Calculated properties

1. monoclinic zirconium hafnium oxide ZrHfO$_4$ in No. 12: DFT-r2SCAN volume 14 Å³/atom
2. cubic cobalt(II,III) oxide, -3% (001) biaxial strain: DFT-PBE volume 9 Å³/atom; vs experiment: unstrained Co3O4 (Fd-3m): volume = 9.43 Å³/atom (296 K, diffraction)